Computed values

Crystal & Symmetry & System & Method & Remark & Theoretical energy band gap [eV] & lab value \\
\hline
K2MoO4 & C2/m & - & DD-r2SCANH with spin-orbit coupling & - & 8.1 & - \\
Ba₂XeO₆ & P-3m1 & - & hybrid DFT (HSE06) & - & 3.7 & - \\
CaMg2Ni9 & R-3m & - & DFT (r2SCAN) & - & 0.0 & - \\
Tl2O & P63/mmc & - & r2SCAN+rVV10 & - & 0.8 & - \\
Er₅Rh₂Te₂ & Cmce & - & r2SCAN+rVV10 & 4f levels left out & 0.0 & - \\
Ac2Si2S7 & P41212 & - & hybrid DFT (HSE06) & - & 2.9 & - \\
CuZn₂AlS₄ & I-42m & - & hybrid DFT (HSE06) & - & 3.0 & - \\
SrY₅V₆O₂₄ & I-4m2 & - & r2SCAN+U & - & 0.0 & - \\
Cr₂TiO₈ & P-3m1 & - & hybrid DFT (HSE06) & - & 2.8 & - \\
PbZn11S12 & C2 & - & hybrid DFT (HSE06) & - & 2.1 & - \\
Zr₄NbC₅ & I4/m & - & DFT (r2SCAN) & - & 0.0 & - \\
Ca₂₃InPaW₇O₄₈ & P1 & - & r2SCANh & - & 4.0 & - \\
W5Si3-type Cr₅Si₃ & - & nonmagnetic calculation & DFT (r2SCAN) & - & 0.0 & Cr5Si3 (I4/mcm): band gap 0 eV (metallic, no gap) \\
Zr₃N₄ & P2₁/m & - & DFT-PBEsol & - & 0.0 & Zr3N4 (cubic Th3P4 type, I-43d): band gap 1.6 eV (direct; spectroscopy combined with theory, soft X-ray spectroscopy) \\
NaSrSiTe & P-4 & - & hybrid DFT (HSE06) & - & 0.8 & - \\
ordered Rb₀.₅Na₀.₅SmO₂ & P6₃/mmc & - & DFT (r2SCAN) & 4f levels left out & 4.4 & - \\
NaY₅W₁₂O₃₂ & P2/m & - & DD-r2SCANH with spin-orbit coupling & - & 3.0 & - \\
bayerite Al(OH)₃ & - & - & hybrid DFT (HSE06) & - & 7.6 & - \\
Y₈CuSc₇O₁₆(O₂)₈ & Cm & - & hybrid DFT (HSE06) & - & 1.7 & - \\
CsZn4Ga5Te3Se3S6 & P1 & - & hybrid DFT (HSE06) & - & 3.0 & - \\
NiCu8P3 & P63 & - & DFT (r2SCAN) & - & 0.0 & - \\
ZrSn₃O₈ & Cmmm & - & hybrid DFT (HSE06) & - & 3.8 & - \\
ordered Cd₀.₂₅Zn₀.₇₅O & Pmn2₁ & - & DD-r2SCANH with spin-orbit coupling & - & 2.5 & Cd0.25Zn0.75O (alloy, P63mc): band gap 2.46 eV (film, near-band-edge luminescence) \\
MgSe & P4/nmm & - & r2SCAN+rVV10 & - & 2.7 & MgSe (zinc blende, F-43m): band gap 4.05 eV (300 K) \\
Sr₆Zn₃Ga₂Sn₂Se₁₆ & I2₁3 & - & r2SCAN+rVV10 & - & 2.2 & - \\
K₂TeSe₂ & Cmc2₁ & - & r2SCAN+rVV10 & - & 0.8 & - \\
La₄Si₂AsO₈Cl & P2₁/m & - & hybrid DFT (HSE06) & - & 3.2 & - \\
Lu₂Ti₃O₇S₂ & Cmc2₁ & - & hybrid DFT (HSE06) & - & 1.9 & - \\
Sr₁₅LaBiCr₁₅O₆₄ & P-4 & - & hybrid DFT (HSE06) & - & 3.3 & - \\
BaNi2(AsO4)2 & R-3 & - & r2SCAN+U+rVV10 & - & 3.7 & - \\
Zn₂Be₈PoTe₉ & P1 & - & r2SCAN+rVV10 & - & 2.2 & - \\
ordered In₀.₇₅Ga₀.₂₅N & Pmn2₁ & - & HSE06+D3 & - & 1.3 & - \\